{"compound": "NiO", "space_group": "R-3m", "method": "DFT (PBEsol)", "unit-cell edge length a [Å]": 2.923, "c-axis lattice parameter [Å]": 7.087, "crystal density [g/cm3]": 7.096, "average distance from each atom to its closest neighbor [Å]": 2.060, "distance from nickel to the closest atom in its first coordination shell [Å]": 2.060, "longest Ni bond length in the first coordination shell [Å]": 2.060, "lab value": "a = 2.95, c = 7.212 Å (2 K, neutron powder diffraction), density 6.853 g/cm³ (trigonal, 300 K, X-ray density)"}
{"compound": "ordered Ba0.8Sr0.2Te", "space_group": "No. 166", "method": "rev-vdW-DF2", "remark": "doubtful: it includes the strain energy of another functional's geometry", "enthalpy of formation [eV atom⁻¹]": -1.83}
{"compound": "HgPbF6", "space_group": "R-3", "method": "DFT (r2SCAN)", "lowest zone-center optical phonon frequency (negative if imaginary) [1/cm]": 67.29, "one-third of the trace of the high-frequency dielectric tensor": 2.862, "n_∞ (orientational average)": 1.692}
{"compound": "ilmenite-type LiNbO3", "system": "(11-20)-plane biaxial strain: +2%, cell clamped out of plane", "method": "DFT (r2SCAN)", "energy difference ΔE with respect to the unstrained lattice [meV atom⁻¹]": 5.193, "⟨σ_∥⟩ (tension positive) [GPa]": 3.548}
{"compound": "LaInCN2O2", "space_group": "No. 156", "method": "SevenNet-l3i5 (machine-learned potential)", "remark": "doubtful: the cell is unstable against strain in DFT", "elastic stiffness constant C11 [GPa]": 107.2, "elastic stiffness constant C12 [GPa]": 124.8, "elastic stiffness constant C13 [GPa]": 84.99, "elastic stiffness constant C33 [GPa]": 170.4, "elastic stiffness constant C44 [GPa]": 18.27}
{"compound": "Ga2In2As3Sb", "space_group": "Fmm2", "method": "hybrid DFT (HSE06)", "calculated VBM–CBM gap [eV]": 0.40}
{"compound": "RbIrS2", "space_group": "No. 160", "method": "DFT (PBEsol)", "remark": "without LO-TO splitting", "highest phonon wavenumber at q = 0 (without LO–TO splitting) [1/cm]": 344}
{"compound": "FeCo2Rh", "space_group": "I-4m2", "system": "at 4 GPa", "method": "PBEsol+SOC", "total magnetic moment per atom [μB per atom]": 1.63}
{"compound": "SrPb4Se5", "space_group": "No. 71", "method": "OFR2", "remark": "doubtful: it includes the strain energy of another functional's geometry", "enthalpy of formation [eV atom⁻¹]": -0.94}
{"compound": "VWN", "space_group": "No. 74", "method": "hybrid DFT (HSE06)", "calculated VBM–CBM gap [eV]": 0.00}
{"compound": "SrAg2Te2", "space_group": "No. 139", "method": "PET-OMAD-S (machine-learned potential)", "remark": "without LO-TO splitting", "highest phonon wavenumber at q = 0 (without LO–TO splitting) [1/cm]": 126}
{"compound": "LiTlS", "space_group": "No. 156", "method": "QSGW", "calculated VBM–CBM gap [eV]": 2.64}
{"compound": "Rb2ZrCl2Br4", "space_group": "No. 12", "system": "[010] axis strained uniaxially by -2%", "method": "SCAN", "calculated VBM–CBM gap [eV]": 3.21}
{"compound": "VPdGa2", "space_group": "No. 123", "method": "r2SCAN-L", "density of states within about 0.2 eV of the Fermi energy [states/eV per atom]": 0.576, "avg. Fermi velocity v_F [10⁵ m/s]": 3.642}
{"compound": "tetragonal Mn3Ga", "system": "[001] axis strained uniaxially by +2%", "method": "optB88-vdW", "total magnetic moment per atom [μB per atom]": 0.45, "lab value": "unstrained Mn3Ga (D022, I4/mmm): saturation moment per atom 0.26 μB"}
{"compound": "Co2NiCdN", "space_group": "No. 123", "method": "DFT (PBEsol)", "polycrystalline transverse sound velocity [km s⁻¹]": 3.081, "θ_D^el [K]": 463.4}